vacancy-ordered double perovskite K2TiCl6: calculated and measured properties

Volume. Calculations give 27.91 Å³/atom with PBE, 26.29 Å³/atom with r2SCAN, 25.47 Å³/atom with PBEsol, 25.77 Å³/atom with WC, 27.45 Å³/atom with HSE06, 23.09 Å³/atom with LDA, 25.58 Å³/atom with PET-OMAD-S (machine-learned potential), 26.28 Å³/atom with PET-MAD-S 1.6 (machine-learned potential), 25.23 Å³/atom with r²SCAN+rVV10, 25.32 Å³/atom with r²SCAN+U+rVV10, 27.99 Å³/atom with SevenNet-l3i5 (machine-learned potential) and 28.92 Å³/atom with MACE-MPA-0 (machine-learned potential). Measurements give 26.08 Å³/atom (diffraction).

Lattice constant a. Calculations give 9.961 Å with HSE06, 9.716 Å with PBEsol, 10.02 Å with PBE and 9.793 Å with r2SCAN. Experiment gives 9.792 Å (diffraction).

Density. Calculations give 2.47 g/cm³ with r²SCAN+U+rVV10, 2.22 g/cm³ with PBE, 2.48 g/cm³ with r²SCAN+rVV10, 2.277 g/cm³ with HSE06, 2.454 g/cm³ with PBEsol and 2.38 g/cm³ with r2SCAN. Experiment gives 2.4 g/cm³ (298 K).